First-principles data

| formula | space group | system | method | remark | result | observed |
|---|---|---|---|---|---|---|
| S1 Si2 Te3 | Cm, monoclinic | - | rVV10 | - | volume 32.9 Å³ per atom | - |
| Au1 In1 Li1 Sc1 | F-43m, cubic | - | DFT (PBEsol) | doubtful | mean electronic relative permittivity 21.19; mean lattice thermal conductivity at 300 K 6.000 W/(m K); mean lattice thermal conductivity at 300 K with a single isotope of each element 6.047 W/(m K); long-wavelength refractive index (mean over directions) 4.604 | - |
| Mg6In2N | Fm-3m | - | WC | - | volume 19.1 Å³ per atom | - |
| As1 In3 Sb2 | P3m1, trigonal | - | PET-OMAD-S (machine-learned potential) | - | elastic constant C44 19.05 GPa; Poisson's ratio (Hill average) 0.294; Vickers hardness (empirical estimate) 3.217 GPa; longitudinal speed of sound in a polycrystal 3.596 km/s; transverse speed of sound in a polycrystal 1.941 km/s; elastic Debye temperature 202.2 K | - |
| Pb3Ga3Ge2SbO14 | P321 | - | MACE-MPA-0 (machine-learned potential) | - | formation energy -1.77 eV per atom | - |
| Cu1 Ir4 Pd5 | P2/m, monoclinic | - | DFT (r2SCAN) | - | mean distance from Pd to its 12 nearest neighbours 2.731 Å; mean distance from Cu to its 12 nearest neighbours 2.718 Å | - |
| Au4 B1 Cu2 Sc2 | I4/mmm, tetragonal | - | DFT-LDA | - | density of states within about 0.2 eV of the Fermi level 0.485 states/eV per atom | - |
| Ge2 W1 | I4/mmm, tetragonal | -0.75% uniaxial strain parallel to [100] | BEEF-vdW | without LO-TO splitting | highest zone-center phonon 260 cm⁻¹ | - |
| Cu2 O2 Sn1 | C2/c, monoclinic | keeping the Cu2PbO2 lattice | DFT (PBEsol) | - | lowest optical phonon at the zone centre (negative if imaginary) 32.46 cm⁻¹ | - |
| Be1 S2 Zn1 | Pmn2_1, orthorhombic | - | DFT (PBEsol) | - | electron effective mass 0.39 electron masses | - |
| Cu1 Ga2 Rh3 | P-3m1, trigonal | - | hybrid DFT (HSE06) | without LO-TO splitting | highest zone-center phonon 249 cm⁻¹ | - |
| As1 Ga1 O4 | I4_1/amd, tetragonal | - | DFT-LDA | doubtful: it includes the strain energy of another functional's geometry | formation energy -1.64 eV per atom | As1 Ga1 O4 (P3121): formation enthalpy = -240.6 kcal/mol (298 K) |
| Ca1 F6 Ge1 | Fm-3m, cubic | - | DFT (PBEsol) | - | electron effective mass 0.71 electron masses | - |
| Rb2K3AuO2Te | Pmm2 | - | SCAN+rVV10 | doubtful | hole mass (harmonic mean over directions) 2.038 m_e | - |
| Ag1 Ca3 Sn2 | P4/mmm, tetragonal | - | hybrid DFT (HSE06) | without LO-TO splitting | highest zone-center phonon 181 cm⁻¹ | - |
| K1 S2 Y1 | R-3m, rhombohedral | - | LMBJ | - | calculated band gap 3.43 eV | K1 S2 Y1 (R-3m): optical gap = 4.01 eV (at room temperature, from photoluminescence excitation spectra, on an Eu-doped single crystal) |
| Bi1 Nb1 O4 | Cmc2_1, orthorhombic | +0.75% uniaxial strain parallel to [010] | DFT (r2SCAN) | - | energy relative to the unstrained cell 0.268 meV/atom; uniaxial stress, positive in tension 0.817 GPa | - |
| Ga1 P1 | P6_3/mmc, hexagonal | under an applied pressure of 2 GPa | GFN1-xTB (tight binding) | - | lowest optical phonon at the zone centre (negative if imaginary) 41.64 cm⁻¹ | - |
| Cu2 P1 S4 | I-42m, tetragonal | - | DFT (r2SCAN) | - | volume 19.4 Å³ per atom | - |
| Ir1 V5 | Cmmm, orthorhombic | - | SevenNet-0 (machine-learned potential) | - | bulk modulus 244 GPa | - |
| Cl2 H4 Mg1 O2 | C2/m, monoclinic | - | OFR2 | - | calculated band gap 5.56 eV | - |
| As1 Dy1 O1 Ru1 | P4/nmm, tetragonal | keeping the LaRuAsO lattice | PBEsol+DMFT | - | largest lasting moment of a d shell in the paramagnet 0.087 μB; largest instantaneous moment of a d shell 1.484 μB; mass enhancement of the quasiparticles 1.160 | - |
| H2 K1 Rb1 | R3m, rhombohedral | - | DFT (PBEsol) | - | bulk modulus 13 GPa | - |
| TaNbRu4Pt2 | I4/mmm | - | HISS | - | calculated band gap 0.00 eV | - |
| Cd4 Se1 Te5 Zn2 | P3m1, trigonal | +3% biaxial strain in (0001), no Poisson relaxation | DFT (PBEsol) | - | energy relative to the unstrained cell 16.66 meV/atom; mean in-plane stress, positive in tension 2.686 GPa | - |
| In6 Ti1 | Fm-3m, cubic | keeping the ZrIn6 lattice | DFT-LDA | doubtful | largest spin moment on one atom 0.000 μB | - |
| C2 Mo1 N1 Zr2 | P-3m1, trigonal | - | DFT (r2SCAN) | - | volume 11.8 Å³ per atom | - |
| La2 Mg1 N1 Zn1 | P4/mmm, tetragonal | - | PET-OMat-S (machine-learned potential) | - | elastic constant C44 44.21 GPa; highest zone-centre vibration of the computed cell 499.9 cm⁻¹; Poisson's ratio (Hill average) 0.249; longitudinal speed of sound in a polycrystal 4.498 km/s; transverse speed of sound in a polycrystal 2.602 km/s; elastic Debye temperature 303.2 K | - |
| Al1 In2 Lu1 | P4/mmm, tetragonal | - | DFT (PBEsol) | - | formation energy -0.35 eV per atom | - |
| Hf2GaBi3 | P-4m2 | -4.5% biaxial strain in the (001) plane | MS-B86bl | - | volume 22.3 Å³ per atom | - |
| ZnSnS2 | C2/m | - | HSEsol | doubtful: the gap is so narrow that the bands may be inverted | electron effective mass 0.24 electron masses | - |
| Cr2Ir | Fd-3m | - | DFT (PBEsol) | - | density of states within about 0.2 eV of the Fermi level 0.729 states/eV per atom | - |